Simulation summary

At the HSE06 hybrid DFT level, a neutral O vacancy (next to 1 Ni and 2 Te) in NiTeO4 (Imma) (24-atom cell, from the pure elements) (remark: not the ground state; doubtful: it includes the strain energy of another functional's geometry) shows a defect formation enthalpy ΔHf of 2.57 eV.

According to DFT (PBEsol), a neutral Hg-on-Cd antisite (site 1 of 2) in Cd2HgZn3Se6 (Cm) (36-atom cell, from the pure elements) has a defect formation enthalpy ΔHf of 0.75 eV.

At the MS2 level, Hf2SiGeO8 (I-4m2) shows a volume of 11.1 A^3/atom.

According to r2SCAN meta-GGA, Ru substituting for Hf in 1T-HfS2 (P-3m1) (1 in 9) has a cell spin magnetic moment of 2 μ_B and a highest spin magnetic moment among all atomic sites of 1.308 μ_B.

According to HSE06 hybrid DFT, a (11-20)-oriented surface of Sc3C (R-3m, No. 166) (6.5 Å film) (remark: doubtful: it includes the strain energy of another functional's geometry) has a γ_surf of 1.50 J/m².

According to r²SCAN+D3(BJ), a (10-10)-oriented surface of Sc3As2S (P-3m1, No. 164) (6.5 Å film) has a work function Φ of 3.82 eV.

According to DFT-LDA, inverse Heusler CoMn2Ge (F-43m, No. 216) (remark: doubtful: it includes the strain energy of another functional's geometry) has an E_form of -0.13 eV/atom.

According to HSEsol, a (010) film of Cd4ZnS5 (about 10 Å thick ({110} on the underlying cubic axes), with O for the outermost S) has a computed E_gap of 1.95 eV.

At the MACE-MPA-0 (machine-learned potential) level, a (11-20)-oriented surface of BiKTe2 (R-3m, No. 166) (6.8 Å film) shows a γ_surf of 0.40 J/m².

At the r2SCAN meta-GGA level, Mn5Ge3 (Im-3m, No. 229) shows a near-Fermi-level density of states (DOS, window half-width ≈ 0.4 eV) of 0.737 states/eV per atom, a spin polarization near the Fermi level of -31.03 % and a highest spin magnetic moment among all atomic sites of 3.644 μ_B. Measurements on Mn5Ge3 (hexagonal D8_8 (Mn5Si3 type), P63/mcm) find an ordered moment of 2.82 μB (single crystal, for Mn, 2 K, isothermal dc magnetization).

At the r2SCAN meta-GGA level, MgSn4Se5 (C2/m) shows a volume of 26.3 A^3/atom.

At the DFT (PBEsol) level, Ag2Cu6Rh (Imm2, No. 44) shows a volume of 12.8 A^3/atom.

At the r2SCAN meta-GGA level, AlAgS2 (Fdd2, No. 43) shows a computed E_gap of 2.50 eV. As measured, AlAgS2 (chalcopyrite, I-42d) has a band gap of 3.13 eV.

According to r2SCAN meta-GGA, the (001) surface of K2IrO4 (C2/m) (11.6 Å film) has a work function Φ of 3.17 eV.

According to DFT (PBEsol), the (10-10) surface of ZrPd2Sb (P63/mmc) (7.7 Å film) has a near-Fermi-level density of states (DOS, window half-width ≈ 0.2 eV) of 0.536 states/eV per atom.

According to r2SCAN meta-GGA, a (11-20)-oriented surface of ordered Hf0.5Zr0.5B2 (P6/mmm, No. 191) (9.4 Å film) has a γ_surf of 3.68 J/m².

According to DFT-LDA, Ag5LaF8 (I-4m2, No. 119) (remark: doubtful: it includes the strain energy of another functional's geometry) has an E_form of -1.88 eV/atom.

At the r2SCAN meta-GGA level, Mn2FeCa4C5 (C2/m, No. 12) (remark: doubtful) shows a GH of 31.07 GPa, an E_VRH of 80.71 GPa, a νH of 0.299, a polycrystalline P-wave velocity of 5.849 km/s, a transverse acoustic velocity vT in polycrystalline form of 3.133 km/s and a Debye temperature from elastic wave velocities of 406.1 K.

At the SevenNet-0 (machine-learned potential) level, La3Li4SbO8 (I4mm, No. 107) shows a max. Γ phonon freq. (computed cell) of 656.2 cm^-1.

According to r²SCAN+D3(BJ), B_C in Ti4SiC2S (P-6m2, No. 187) (1 in 8) has an energy of substitution of 1.02 eV.

According to DFT (PBEsol), Sn2Rh3IrSc6 (I4mm, No. 107) has an E_form of -0.88 eV/atom.

According to PBEsol+DMFT, V_Fe[0] in RhFeCr2N (P4/mmm, No. 123) (30-atom cell) has a maximum long-time d-shell magnetic moment in the paramagnetic phase of 1.044 μ_B and a maximum short-time (τ = 0) d-shell moment of 2.249 μ_B.

At the r2SCAN meta-GGA level, Nb_Bi in Bi2O2Se (I4/mmm, No. 139) (1 in 10) shows a cell spin magnetic moment of 1.926 μ_B.

According to GAM, KPF6 (R-3, No. 148) has a computed lowest direct band-gap energy E_dir of 7.523 eV.